Relaxed structures from a DFT study of Co on Ca's site in CaF2 (Fm-3m)

They can include metastable forms and reference structures, such as a clean host or a free molecule. Learned potentials proposed many of the starting structures, and made any amorphous part.

A periodic cell (19 Ca, 1 Co and 40 F atoms, charge -2, net moment 1 μB), relaxed in DD-RSH-CAM:
60
Lattice="-2.7192 5.4383 8.1575 8.1575 5.4383 2.7192 -8.1575 5.4383 -2.7192" pbc="T T T"
F -6.651 6.93 -1.207
Ca -2.733 2.658 -0.011
Ca -5.447 5.439 -0.028
Ca -0.008 5.439 0.012
Ca -2.732 8.22 -0.011
F -4.087 4.08 1.326
F -1.38 4.106 1.319
F -4.087 6.798 1.326
F -1.38 6.771 1.319
F 1.325 4.116 1.376
F -6.794 6.788 1.43
F 1.325 6.761 1.376
F -4.183 9.457 1.43
F -1.396 9.361 1.525
F 1.507 9.386 1.512
Ca 0.042 2.727 2.727
Ca -2.729 5.439 2.674
Ca 2.794 5.439 2.722
Co 6.889 5.439 2.715
Ca -5.452 8.134 2.75
Ca 0.042 8.151 2.727
Ca -2.719 10.877 2.656
F -9.363 9.387 3.908
F -1.367 4.09 4
F -4.079 6.786 4.015
F -1.367 6.788 4
F 1.346 4.079 4.099
F 1.346 6.798 4.099
F 3.975 6.859 4.149
F -6.726 9.528 4.092
F -4.037 9.518 4.081
F -1.328 9.532 4.134
F 1.364 9.528 4.149
F -4.037 12.236 4.081
F -1.328 12.223 4.134
F 6.762 6.954 4.244
Ca -0.008 5.439 5.445
Ca -2.669 8.158 5.42
Ca -5.389 10.877 5.45
Ca -2.668 13.596 5.42
Ca 2.706 8.181 5.469
Ca 0.002 10.877 5.471
F -1.206 6.929 6.627
F -4.117 6.955 6.621
F 4.079 9.529 6.734
F 1.431 6.788 6.811
F -6.727 9.536 6.785
F -4.04 9.544 6.791
F -1.352 9.549 6.832
F 1.356 9.522 6.825
F -6.727 12.218 6.785
F -4.04 12.211 6.791
F -1.352 12.205 6.832
F 1.356 12.232 6.825
Ca -0.041 8.1 8.154
Ca 2.698 10.877 8.229
Ca -0.041 13.654 8.154
F 4.041 9.361 9.34
F 1.241 9.449 9.465
F 1.241 12.305 9.465

A periodic cell (19 Ca, 1 Co and 40 F atoms, charge +2, net moment 3 μB), relaxed in DD-RSH-CAM with forces of up to 0.10 eV/Å left:
60
Lattice="-2.7192 5.4383 8.1575 8.1575 5.4383 2.7192 -8.1575 5.4383 -2.7192" pbc="T T T"
Co -7.72 5.665 -2.528
F -6.733 6.819 -1.392
F -4.175 4.052 -1.349
F -4.112 6.779 -1.331
Ca -2.741 2.737 -0.087
Ca -5.391 5.41 0.087
Ca -2.783 8.006 0.127
F -6.805 6.793 1.333
F 1.302 6.897 1.33
F -4.156 9.464 1.327
F 1.207 9.777 1.262
F -1.316 3.858 1.374
F -4.057 4.051 1.414
F 1.487 4.126 1.378
F -1.379 6.604 1.413
F -4.109 6.731 1.407
F -1.496 9.279 1.46
Ca 2.779 5.468 2.737
Ca -5.473 8.163 2.716
Ca -2.773 10.734 2.685
Ca 0.083 2.781 2.771
Ca -2.72 5.375 2.789
Ca -0.075 8.109 2.755
F 7.159 6.364 3.68
F -1.377 12.209 3.848
F -4.077 6.796 4.006
F 4.236 6.78 4.046
F 1.352 9.479 4.006
F -4.125 12.175 4.036
F 1.354 4.11 4.09
F 1.414 6.787 4.073
F -4.178 9.5 4.084
F -1.41 9.51 4.114
F -6.977 9.557 4.098
F -1.329 4.042 4.175
F -1.363 6.798 4.188
F -9.867 9.737 4.279
Ca -2.705 13.427 5.272
Ca 0.039 5.476 5.391
Ca -2.799 8.205 5.436
Ca 2.727 8.158 5.434
Ca -0.012 10.849 5.375
Ca -5.502 10.9 5.439
F -4.215 6.931 6.638
F 1.37 9.579 6.74
F -1.359 12.28 6.696
F 1.289 6.846 6.787
F -1.353 9.491 6.816
F -4.124 9.644 6.805
F 1.313 12.288 6.751
F -4.086 12.41 6.792
F -1.495 6.728 7.029
F 4.082 9.485 6.954
Ca 2.666 11.018 8.037
Ca -0.024 13.553 8.146
Ca 0.136 8.281 8.17
Ca -2.715 10.871 8.151
F 1.684 9.505 9.488
F 1.272 12.223 9.47
F 4.482 9.827 9.829

A periodic cell (19 Ca, 1 Co and 40 F atoms, charge +2, net moment 5 μB), relaxed in DD-RSH-CAM with forces of up to 0.10 eV/Å left:
60
Lattice="-2.7192 5.4383 8.1575 8.1575 5.4383 2.7192 -8.1575 5.4383 -2.7192" pbc="T T T"
F -6.634 6.542 -1.661
F -4.266 4.073 -1.359
F -4.079 6.814 -1.317
Ca -2.797 2.794 -0.083
Ca 0.007 5.444 0.004
Ca -5.369 5.443 0.091
Ca -2.753 8.091 0.113
F -6.808 6.792 1.248
F 0.9 9.695 1.241
F 3.975 6.783 1.328
F 1.322 6.879 1.324
F -4.188 9.508 1.332
F -1.345 3.84 1.382
F 1.452 4.034 1.393
F -4.072 4.088 1.421
F -1.362 6.585 1.422
F -4.085 6.769 1.389
F -1.614 9.219 1.614
Ca 2.766 5.461 2.72
Ca -5.443 8.153 2.705
Ca -2.787 10.747 2.72
Ca 0.042 2.771 2.763
Ca -2.72 5.395 2.799
Ca -0.1 8.077 2.787
F 7.297 6.319 3.657
F -1.397 12.226 3.856
F -4.058 6.794 4.005
F 1.366 9.483 3.974
F 1.34 4.08 4.066
F 1.434 6.776 4.08
F 4.255 6.807 4.065
F -6.809 9.505 4.061
F -4.144 9.521 4.083
F -4.157 12.2 4.062
F -1.33 4.04 4.196
F -1.342 6.782 4.223
F -1.391 9.528 4.178
F -9.359 9.831 4.405
Ca -2.721 13.457 5.295
Ca 0.098 5.431 5.384
Ca -2.829 8.237 5.427
Ca 2.73 8.16 5.422
Ca 0.01 10.843 5.372
Ca -5.518 10.915 5.429
Co -10.487 10.9 5.456
F -4.358 7.107 6.583
F 1.391 9.557 6.732
F 1.352 12.235 6.732
F -1.34 12.285 6.684
F 1.213 6.833 6.799
F -1.353 9.463 6.848
F -4.159 9.735 6.823
F -4.063 12.476 6.81
F -1.838 6.665 6.95
F 4.088 9.494 6.965
Ca 2.721 10.998 8.111
Ca 0.046 13.507 8.107
Ca 0.155 8.298 8.181
F 1.59 9.528 9.492
F 4.569 10.045 9.998

A periodic cell (19 Ca, 1 Co and 40 F atoms, charge -5, net moment 2 μB), relaxed in DD-RSH-CAM:
60
Lattice="-2.7192 5.4383 8.1575 8.1575 5.4383 2.7192 -8.1575 5.4383 -2.7192" pbc="T T T"
F -4.046 6.714 -1.325
F -6.606 7.037 -1.227
Ca -2.668 8.221 -0.073
Ca -2.737 2.794 -0.012
Ca -5.514 5.474 -0.023
Co -0.698 10.212 0.041
F -4.078 4.187 1.236
F -1.315 6.782 1.192
F -1.364 4.223 1.294
F -4.151 6.824 1.253
F 1.304 4.142 1.432
F 1.284 6.768 1.43
F 3.984 6.792 1.361
F -6.76 6.877 1.434
F -4.23 9.722 1.357
F 3.921 4.146 1.469
F 1.77 9.236 1.585
Ca -2.67 5.639 2.631
F -2.6 8.34 2.616
Ca -0.129 8.301 2.64
Ca -0.021 2.717 2.736
Ca 2.637 5.543 2.746
Ca -5.233 8.236 2.75
Ca -2.579 10.757 2.674
F -9.09 9.18 3.76
F -1.358 4.159 3.931
F -3.953 12.219 3.925
F 3.92 6.952 3.987
F 1.327 4.117 4.096
F -4.074 6.755 4.05
F -1.267 6.761 4.069
F 1.329 6.864 4.133
F -6.598 9.617 4.054
F -4.045 9.608 4.218
F 1.41 9.594 4.185
F -1.265 9.594 4.335
F -1.291 12.32 4.258
F 6.453 7.202 4.383
Ca -0.007 5.447 5.445
Ca -2.678 8.129 5.411
Ca -5.308 11.044 5.437
Ca -2.818 13.758 5.433
Ca 2.755 8.211 5.503
Ca 0.062 10.974 5.494
F 4.173 9.629 6.532
F -4.358 7.17 6.554
F -1.149 6.967 6.687
F -6.602 9.558 6.682
F 1.412 6.783 6.755
F -3.955 9.628 6.824
F 1.332 9.638 6.78
F -3.861 12.182 6.779
F 1.482 12.328 6.798
F -1.288 9.52 6.925
F -1.184 12.124 6.968
Ca 0.12 13.611 8.137
Ca 0.129 8.168 8.168
F 2.886 8.332 8.241
Ca 2.848 10.762 8.245
Ca -2.64 10.882 8.166

A periodic cell (19 Ca, 1 Co and 40 F atoms, charge -4, net moment 3 μB), relaxed in DD-RSH-CAM:
60
Lattice="-2.7192 5.4383 8.1575 8.1575 5.4383 2.7192 -8.1575 5.4383 -2.7192" pbc="T T T"
F -4.017 6.723 -1.32
F -6.637 6.983 -1.179
Ca -2.651 8.254 -0.08
Ca -2.731 2.694 0.012
Ca 0.035 5.41 0.048
Ca -5.443 5.466 -0.012
F -1.389 4.095 1.281
F -4.075 4.16 1.263
F -1.353 6.688 1.252
F -4.115 6.9 1.295
F 3.937 6.81 1.413
F 1.262 4.143 1.479
F 3.826 4.103 1.501
F -6.792 6.819 1.46
F 1.283 6.806 1.507
F 1.526 9.404 1.521
F -4.316 9.679 1.489
F -1.914 8.952 1.985
Ca -2.714 5.53 2.625
Ca -2.711 10.882 2.67
Ca -0.012 2.73 2.77
Ca 2.647 5.502 2.793
Ca -5.425 8.221 2.783
Ca 0.001 8.207 2.755
F -8.867 8.861 3.501
F -1.401 4.149 3.87
F -4.011 6.88 3.934
F -1.331 6.83 3.996
F -4.002 12.246 4.003
F 1.274 4.106 4.145
F 3.962 6.918 4.097
F -3.962 9.568 4.138
F 1.302 6.844 4.179
F -6.59 9.607 4.176
F 1.402 9.565 4.156
F -1.341 12.258 4.236
F -1.229 9.588 4.284
F 6.628 7.032 4.357
Ca -2.665 8.142 5.448
Ca -2.787 13.753 5.405
Ca -0.119 5.416 5.469
Ca 2.699 8.195 5.532
Ca -5.31 10.971 5.477
Ca 0.017 10.947 5.554
F -4.369 7.174 6.497
F 4.086 9.64 6.535
F -1.079 7.045 6.655
F 1.456 6.798 6.842
F -6.71 9.532 6.789
F -4.008 9.617 6.809
F 1.307 9.581 6.811
F -3.841 12.183 6.8
F -1.348 9.507 6.929
F 1.482 12.265 6.877
F -1.169 12.031 7.089
Ca 0.079 8.152 8.208
Ca 2.796 10.793 8.245
Ca 0.043 13.612 8.19
F 3.041 8.538 8.47
Co 4.86 10.53 10.266

A periodic cell (19 Ca, 1 Co and 40 F atoms, charge -4, net moment 1 μB), relaxed in DD-RSH-CAM with forces of up to 0.11 eV/Å left:
60
Lattice="-2.7192 5.4383 8.1575 8.1575 5.4383 2.7192 -8.1575 5.4383 -2.7192" pbc="T T T"
F -4.011 6.725 -1.314
F -6.64 6.972 -1.174
Ca -2.638 8.269 -0.082
Ca -2.732 2.701 0.012
Ca 0.03 5.402 0.048
Ca -5.434 5.469 -0.009
F -1.394 4.085 1.292
F -4.075 4.158 1.266
F -1.354 6.694 1.252
F -4.116 6.903 1.307
F 3.947 6.806 1.408
F 1.26 4.133 1.469
F 3.826 4.095 1.506
F -6.796 6.819 1.461
F 1.284 6.797 1.509
F 1.538 9.4 1.529
F -4.306 9.68 1.489
F -1.892 8.982 1.967
Ca -2.715 5.538 2.635
Ca -2.712 10.892 2.671
Ca -0.016 2.722 2.767
Ca 2.646 5.496 2.792
Ca -5.428 8.224 2.781
Ca 0.007 8.212 2.751
F -8.875 8.85 3.505
F -1.401 4.147 3.871
F -4.008 6.9 3.945
F -1.321 6.837 4.003
F -4.016 12.253 3.993
F 1.269 4.106 4.139
F 3.968 6.918 4.092
F -3.963 9.578 4.141
F 1.306 6.844 4.181
F -6.598 9.62 4.169
F 1.404 9.569 4.158
F -1.346 12.258 4.222
F 6.667 6.987 4.308
F -1.225 9.581 4.284
Ca -2.662 8.142 5.448
Ca -2.796 13.771 5.405
Ca -0.128 5.41 5.475
Ca 2.692 8.2 5.531
Ca -5.311 10.988 5.477
Ca 0.018 10.949 5.552
F -4.329 7.148 6.541
F 4.076 9.645 6.532
F -1.144 6.98 6.722
F 1.428 6.808 6.841
F -6.708 9.529 6.786
F -4.024 9.614 6.814
F 1.295 9.575 6.813
F -3.82 12.185 6.794
F -1.356 9.479 6.919
F 1.485 12.275 6.87
F -1.16 12.014 7.098
Ca 0.07 8.148 8.217
Ca 2.792 10.787 8.249
Ca 0.044 13.607 8.19
F 3.041 8.528 8.473
Co 4.872 10.63 10.188

A periodic cell (20 Ca and 40 F atoms), relaxed in DD-RSH-CAM with forces of up to 0.10 eV/Å left:
60
Lattice="-2.7192 5.4383 8.1575 8.1575 5.4383 2.7192 -8.1575 5.4383 -2.7192" pbc="T T T"
F -4.129 4.033 -1.357
F -6.852 6.754 -1.356
F -4.137 6.75 -1.358
Ca -2.775 2.669 0.005
Ca -5.491 5.388 0.003
Ca -0.059 5.394 0.004
Ca -2.775 8.11 0.003
Ca -0.056 10.828 -0.004
F -4.133 4.032 1.364
F -1.416 4.032 1.364
F 1.301 4.03 1.362
F 4.025 4.034 1.363
F -6.853 6.749 1.364
F 1.305 6.747 1.362
F 4.022 6.75 1.363
F -4.134 6.751 1.364
F -1.416 6.753 1.369
F -4.131 9.466 1.365
F -1.413 9.466 1.366
F 1.306 9.472 1.364
Ca -0.061 2.672 2.726
Ca -2.776 5.391 2.726
Ca 2.665 5.39 2.725
Ca -5.493 8.107 2.729
Ca -0.049 8.104 2.73
Ca -2.778 10.834 2.724
F -1.414 4.033 4.085
F 1.307 4.026 4.082
F -4.138 6.748 4.085
F -1.416 6.749 4.084
F 1.307 6.745 4.084
F 4.022 6.749 4.082
F 6.746 6.75 4.081
F -9.567 9.47 4.079
F -6.853 9.471 4.081
F -4.138 9.474 4.084
F -1.414 9.472 4.077
F 1.305 9.473 4.085
F -4.137 12.191 4.084
F -1.41 12.188 4.085
Ca -0.054 5.392 5.439
Ca -2.776 8.111 5.437
Ca 2.662 8.107 5.44
Ca -5.49 10.829 5.443
Ca -0.056 10.827 5.445
Ca -2.775 13.548 5.436
F 1.303 6.747 6.804
F -4.131 6.758 6.8
F -1.412 6.755 6.801
F -4.132 9.468 6.803
F -1.417 9.47 6.803
F 1.306 9.472 6.802
F 4.022 9.471 6.802
F -4.136 12.19 6.805
F -1.415 12.188 6.804
F 1.301 12.186 6.805
Ca -0.052 8.113 8.16
Ca 2.67 10.829 8.167
Ca -0.055 13.551 8.164
F 4.024 9.464 9.518

A periodic cell (19 Ca, 1 Co and 40 F atoms, charge +2, net moment 5 μB), relaxed in HSE06:
60
Lattice="-2.7192 5.4383 8.1575 8.1575 5.4383 2.7192 -8.1575 5.4383 -2.7192" pbc="T T T"
F -6.895 6.963 -1.439
F -4.204 4.049 -1.33
F -4.151 6.79 -1.324
Ca -2.766 2.77 -0.001
Ca -0.007 5.43 0.001
Ca -5.457 5.456 0.028
Ca -2.768 8.054 0.117
Co 0.095 0.377 0.158
F 1.162 9.952 1.05
F -6.822 6.807 1.325
F -1.443 9.427 1.347
F -4.145 9.49 1.342
F -1.335 3.957 1.356
F -4.089 4.09 1.413
F 1.476 4.191 1.36
F -1.377 6.681 1.411
F -4.116 6.764 1.426
F 1.354 6.953 1.352
Ca 2.769 5.482 2.735
Ca -0.088 8.146 2.714
Ca -5.487 8.163 2.722
Ca -2.774 10.779 2.702
Ca 0.031 2.802 2.774
Ca -2.74 5.406 2.783
F -9.513 9.338 3.941
F 1.328 9.499 3.945
F -1.381 12.213 3.944
F 6.97 6.568 3.982
F -4.148 12.171 4.038
F -1.366 4.075 4.078
F 1.358 4.112 4.081
F -4.096 6.797 4.132
F 1.38 6.807 4.053
F 4.17 6.809 4.07
F -6.918 9.534 4.086
F -4.156 9.491 4.088
F -1.419 9.505 4.096
F -1.371 6.822 4.174
Ca -2.729 13.421 5.303
Ca 0.038 5.471 5.377
Ca -2.779 8.185 5.436
Ca 2.702 8.16 5.418
Ca -0.02 10.849 5.374
Ca -5.521 10.886 5.442
F 1.354 9.565 6.739
F -1.38 12.131 6.744
F 1.289 6.843 6.784
F -1.383 9.373 6.815
F -4.146 9.545 6.793
F 1.328 12.247 6.772
F -4.129 12.358 6.792
F 4.05 9.472 6.945
F -1.425 6.475 7.018
F -3.948 6.729 6.983
F -3.176 15.189 7.035
Ca 2.69 10.931 8.08
Ca 0.095 8.243 8.179
Ca 0.012 13.54 8.15
F 1.657 9.495 9.497
F 1.403 12.231 9.483

A periodic cell (19 Ca, 1 Co and 40 F atoms, charge -5, net moment 2 μB), relaxed in HSE06:
60
Lattice="-2.7192 5.4383 8.1575 8.1575 5.4383 2.7192 -8.1575 5.4383 -2.7192" pbc="T T T"
F -4.045 6.695 -1.348
F -6.68 6.944 -1.226
Ca -2.683 2.707 -0.026
Ca -5.46 5.492 0.002
Ca -2.643 8.27 -0.036
Co -0.765 10.193 -0.048
F -4.014 4.186 1.245
F -1.361 6.664 1.166
F -1.331 4.138 1.321
F -4.167 6.853 1.291
F 1.295 4.095 1.379
F 1.267 6.76 1.432
F -6.775 6.907 1.44
F 3.823 4.081 1.501
F -4.387 9.771 1.48
F 1.769 9.268 1.657
F -2.466 8.488 2.369
Ca -0.152 8.317 2.485
Ca -2.691 5.58 2.624
Ca -2.611 10.771 2.561
Ca 2.639 5.555 2.747
Ca -0.028 2.737 2.754
Ca -5.311 8.22 2.779
F -9.119 9.259 3.778
F -3.969 12.237 3.906
F -1.415 4.177 3.966
F -4.013 6.823 4.034
F -1.28 6.808 4.018
F 3.941 6.983 3.988
F -6.616 9.646 4.04
F 1.241 4.155 4.062
F 1.323 6.924 4.127
F -3.997 9.586 4.196
F -1.2 9.637 4.216
F 1.47 9.666 4.235
F -1.3 12.348 4.289
F 6.553 7.118 4.375
Ca -0.005 5.499 5.426
Ca -2.635 8.16 5.4
Ca -5.301 11.002 5.423
Ca 2.754 8.237 5.497
Ca 0.074 10.973 5.509
Ca -2.807 13.748 5.502
F -4.205 7.079 6.589
F 4.129 9.668 6.593
F -1.204 6.908 6.707
F -6.591 9.517 6.678
F -3.796 12.072 6.689
F 1.418 6.834 6.785
F -1.304 9.496 6.841
F -3.968 9.554 6.828
F 1.495 12.332 6.83
F 1.322 9.618 6.86
F -1.159 12.122 6.981
Ca 0.05 8.134 8.198
Ca -2.644 10.851 8.15
Ca 0.06 13.638 8.154
F 3.016 8.433 8.441
Ca 2.826 10.751 8.379
F 1.271 12.225 9.482

A periodic cell (19 Ca, 1 Co and 40 F atoms, charge -5), relaxed in HSE06:
60
Lattice="-2.7192 5.4383 8.1575 8.1575 5.4383 2.7192 -8.1575 5.4383 -2.7192" pbc="T T T"
F -4.045 6.691 -1.348
F -6.675 6.945 -1.227
Ca -2.678 2.677 -0.027
Ca -5.456 5.482 -0.008
Ca -2.667 8.28 -0.032
Co -0.893 10.358 0
F -4.015 4.182 1.249
F -1.336 6.694 1.157
F -1.338 4.139 1.323
F -4.163 6.847 1.285
F 1.294 4.098 1.383
F 1.274 6.767 1.43
F -6.768 6.896 1.439
F 3.811 4.065 1.496
F -4.403 9.753 1.486
F 1.754 9.272 1.627
F -2.467 8.48 2.38
Ca -0.142 8.316 2.512
Ca -2.682 5.587 2.612
Ca -2.622 10.765 2.552
Ca 2.652 5.553 2.749
Ca -0.016 2.741 2.761
Ca -5.309 8.211 2.782
F -9.123 9.25 3.779
F -3.969 12.24 3.915
F -1.417 4.181 3.969
F -4.009 6.818 4.026
F -1.273 6.807 4.017
F 3.943 6.988 4.002
F -6.613 9.639 4.049
F 1.236 4.153 4.067
F 1.328 6.922 4.127
F -4.004 9.58 4.206
F -1.197 9.628 4.221
F 1.464 9.654 4.218
F -1.289 12.356 4.285
F 6.604 7.093 4.35
Ca -0.003 5.492 5.426
Ca -2.629 8.162 5.388
Ca -5.294 11.009 5.431
Ca 2.753 8.236 5.504
Ca 0.071 10.973 5.506
Ca -2.806 13.754 5.495
F -4.179 7.058 6.58
F 4.14 9.664 6.593
F -1.203 6.91 6.698
F -6.589 9.51 6.685
F -3.787 12.091 6.706
F 1.417 6.825 6.786
F -3.964 9.548 6.83
F -1.301 9.498 6.842
F 1.318 9.611 6.848
F 1.489 12.329 6.823
F -1.166 12.128 6.98
Ca 0.074 13.641 8.148
Ca 0.051 8.127 8.191
Ca -2.642 10.845 8.155
F 3.004 8.422 8.431
Ca 2.818 10.736 8.385
F 1.268 12.233 9.475

A periodic cell (19 Ca, 1 Co and 40 F atoms, charge -4, net moment 1 μB), relaxed in HSE06:
60
Lattice="-2.7192 5.4383 8.1575 8.1575 5.4383 2.7192 -8.1575 5.4383 -2.7192" pbc="T T T"
F -6.636 6.915 -1.248
Ca -2.663 2.645 -0.047
Ca -5.415 5.464 -0.038
Ca -2.741 8.37 0.103
Co -0.939 10.523 0.41
F -1.351 6.732 1.13
F -4.013 4.11 1.239
F -1.341 4.16 1.311
F 1.296 6.743 1.331
F -4.165 6.79 1.303
F 1.297 4.084 1.369
F 3.854 4.141 1.359
F -6.777 6.906 1.434
F -4.383 9.63 1.363
F 1.753 9.229 1.671
F -2.519 8.443 2.478
Ca -2.689 5.545 2.604
Ca -0.145 8.284 2.55
Ca -2.665 10.777 2.59
Ca 0.021 2.725 2.727
Ca 2.659 5.545 2.704
Ca -5.342 8.183 2.755
F -9.394 9.443 3.903
F -1.382 4.089 3.99
F -1.308 6.722 4.012
F 3.963 6.896 4.031
F -6.743 9.564 4.039
F -4.022 12.279 3.961
F 1.256 4.163 4.066
F -4.07 6.782 4.053
F 1.32 6.917 4.083
F -4.092 9.585 4.157
F 1.474 9.676 4.212
F -1.293 12.236 4.173
F 6.623 7.104 4.322
F -1.198 9.571 4.251
Ca -2.648 8.156 5.339
Ca -0.01 5.48 5.425
Ca 2.762 8.231 5.416
Ca -5.35 10.945 5.425
Ca -2.68 13.594 5.386
Ca 0.085 10.932 5.493
F -4.058 6.92 6.621
F -1.188 6.966 6.639
F 4.153 9.611 6.599
F -3.821 12.017 6.612
F -6.631 9.582 6.702
F 1.444 6.817 6.789
F -3.977 9.459 6.794
F -1.272 9.571 6.849
F -1.234 12.245 6.835
F -6.685 12.273 6.779
F 1.44 12.28 6.837
F 1.41 9.537 6.854
Ca -2.678 10.847 8.117
Ca -0.004 13.675 8.124
Ca 0.008 8.143 8.165
Ca 2.75 10.858 8.316
F 3.588 8.919 8.941
F 1.283 12.323 9.467

A periodic cell (19 Ca, 1 Co and 40 F atoms, charge -1, net moment 2 μB), relaxed in HSE06 with forces of up to 0.12 eV/Å left:
60
Lattice="-2.7192 5.4383 8.1575 8.1575 5.4383 2.7192 -8.1575 5.4383 -2.7192" pbc="T T T"
F -6.799 6.773 -1.366
Ca -2.708 2.692 -0.019
Ca -5.473 5.43 -0.03
Ca -0.013 5.439 0
Ca -2.706 8.188 0.001
F -4.095 4.07 1.341
F -1.378 4.066 1.347
F -4.096 6.801 1.337
F -1.379 6.767 1.337
F 1.329 4.056 1.364
F 4.04 4.08 1.37
F 1.33 6.749 1.363
F -6.809 6.793 1.366
F 4.032 6.797 1.368
F -1.411 9.438 1.442
F -4.114 9.522 1.358
F 1.435 9.4 1.481
Ca -0.019 2.669 2.679
Ca -2.735 5.433 2.697
Ca 2.684 5.428 2.72
Co 8.091 5.437 2.722
Ca -5.455 8.159 2.715
Ca -0.012 8.16 2.716
Ca -2.701 10.873 2.699
F -4.094 6.795 4.035
F -1.388 6.788 4.03
F -1.377 4.074 4.063
F 1.326 4.066 4.075
F 1.333 6.792 4.094
F 4.043 6.793 4.078
F 6.747 6.795 4.076
F -9.519 9.537 4.093
F -6.798 9.523 4.076
F -4.082 9.523 4.066
F -1.36 9.526 4.115
F 1.345 9.521 4.139
F -4.058 12.247 4.079
F -1.362 12.239 4.096
Ca -2.725 8.154 5.437
Ca 2.712 8.157 5.449
Ca -5.426 10.885 5.434
Ca -0.047 5.438 5.462
Ca -0.011 10.886 5.463
Ca -2.725 13.647 5.476
F -4.142 6.889 6.703
F -1.298 6.903 6.691
F 1.386 6.79 6.804
F -6.764 9.524 6.783
F 1.351 9.514 6.829
F 4.068 9.527 6.787
F -4.068 9.552 6.792
F -1.366 9.562 6.819
F -6.79 12.237 6.794
F 1.346 12.246 6.811
F -4.079 12.251 6.793
F -1.373 12.259 6.809
Ca -0.041 8.125 8.161
Ca 2.723 10.89 8.183
Ca -0.041 13.63 8.17
F 4.03 9.529 9.509

A periodic cell (19 Ca, 1 Co and 40 F atoms, charge +3, net moment 4 μB), relaxed in DD-RSH-CAM:
60
Lattice="-2.7192 5.4383 8.1575 8.1575 5.4383 2.7192 -8.1575 5.4383 -2.7192" pbc="T T T"
F -3.933 4.082 -1.296
F -4.302 6.798 -1.348
Ca -2.962 8.097 -0.061
Ca 0.057 5.389 0.023
Ca -2.759 2.775 0.066
Ca -5.374 5.35 0.06
F 0.902 0.943 0.702
F -6.783 6.835 1.18
F -0.798 9.638 1.169
F 1.311 3.866 1.326
F -4.105 4.013 1.445
F -4.056 6.731 1.417
F 1.42 6.658 1.365
F -3.947 9.49 1.376
F -1.41 4.044 1.486
F 1.702 9.335 1.505
F -1.357 6.887 1.617
Ca 2.785 5.415 2.737
Co 7.767 5.438 2.67
Ca -5.423 8.132 2.739
Ca 0.29 8.258 2.744
Ca -2.89 5.286 2.817
Ca -2.824 10.894 2.806
Ca -0.003 2.866 2.865
F -1.331 6.801 3.478
F 6.643 6.451 3.772
F -1.352 9.523 3.94
F -1.386 12.298 3.984
F 1.444 4.102 4.1
F 1.383 6.804 4.098
F 4.073 6.793 4.144
F -6.93 9.464 4.114
F -4.161 9.534 4.091
F -4.042 6.781 4.193
F 1.401 9.57 4.163
F -4.056 12.209 4.197
F -1.351 4.144 4.306
F -10.069 9.989 4.421
Ca -2.708 8.324 5.384
Ca 0.009 10.922 5.376
Ca 0.167 5.459 5.469
Ca 2.695 8.111 5.503
Ca -5.468 10.859 5.5
Ca -2.736 13.533 5.459
F -1.054 7.122 6.176
F -1.373 9.695 6.741
F 1.378 12.211 6.734
F 1.331 9.507 6.768
F -1.334 12.428 6.796
F -3.602 6.689 6.926
F 1.451 6.749 6.86
F -4.033 9.477 6.86
F 4.039 9.451 6.963
F -4.135 12.313 6.968
Ca -0.04 8.161 7.981
Ca 2.601 10.846 8.074
Ca 0.118 13.513 8.251
F 1.283 9.487 9.458
F 1.53 12.22 9.543
F 3.824 9.861 9.847

A periodic cell (19 Ca, 1 Co and 40 F atoms, charge +2, net moment 1 μB), relaxed in DD-RSH-CAM with forces of up to 0.24 eV/Å left:
60
Lattice="-2.7192 5.4383 8.1575 8.1575 5.4383 2.7192 -8.1575 5.4383 -2.7192" pbc="T T T"
F -6.502 6.443 -1.741
F -4.271 4.063 -1.362
F -4.062 6.816 -1.314
Ca -2.807 2.789 -0.087
Ca -0.005 5.446 -0.002
Ca -5.362 5.429 0.096
Ca -2.762 8.079 0.114
F -6.822 6.788 1.218
F 0.794 9.698 1.247
F 3.944 6.768 1.323
F 1.305 6.872 1.314
F -4.219 9.501 1.32
F -1.369 3.852 1.397
F 1.442 4.002 1.386
F -4.083 4.075 1.423
F -1.371 6.584 1.422
F -4.092 6.757 1.389
F -1.673 9.207 1.629
Ca 2.745 5.452 2.709
Ca -5.451 8.142 2.693
Ca -2.817 10.736 2.727
Ca 0.01 2.773 2.77
Ca -2.727 5.389 2.796
Ca -0.131 8.085 2.777
F 7.447 6.355 3.65
F -1.424 12.221 3.85
F -4.066 6.787 3.993
F -6.792 9.485 4.036
F 1.354 9.48 3.967
F 1.321 4.078 4.05
F 1.432 6.78 4.064
F 4.257 6.796 4.056
F -4.158 9.514 4.083
F -4.184 12.192 4.056
F -1.345 4.035 4.232
F -1.352 6.777 4.229
F -1.406 9.523 4.179
F -9.185 10.001 4.539
Ca -2.757 13.445 5.285
Ca 0.112 5.438 5.367
Ca -2.858 8.232 5.429
Ca 2.716 8.156 5.413
Ca -0.007 10.843 5.362
Ca -5.533 10.9 5.428
Co -10.385 10.921 5.47
F -4.421 7.112 6.552
F 1.38 9.557 6.716
F 1.335 12.226 6.713
F -1.348 12.322 6.676
F 1.208 6.836 6.789
F -1.354 9.487 6.843
F -4.166 9.726 6.83
F -4.069 12.456 6.812
F -1.946 6.708 6.979
F 4.068 9.49 6.953
Ca 2.7 11.001 8.088
Ca 0.048 13.502 8.103
Ca 0.16 8.303 8.17
F 1.601 9.525 9.483
F 4.763 10.023 10
